AgInSe2 (I-42d): calculated and measured properties

Lattice thermal conductivity at 300 K
- calculated, Boltzmann equation in PET-MAD, on a structure that the potential relaxed and DFT didn't, by the Boltzmann equation in a learned potential: 0.67 W/(m K)
- lab: 3 W/(m K) (thermal conductivity, chalcopyrite, 300 K)
- lab: 0.99 W/(m K) (thermal conductivity, polycrystal, 300 K)